Calculations on a (100)-oriented surface of Ga2S3 (No. 44) (top layer Ga2S3, then Ga2S3, from the bulk band edges) with HSE06 yield an ionisation energy of 6.55 eV. Calculations on charge-ordered Co2YBaO5 with r2SCAN yield a mean atomic volume of 12.5 Å3/atom. When it is measured, the volume is 12.52 Å³/atom (diffraction).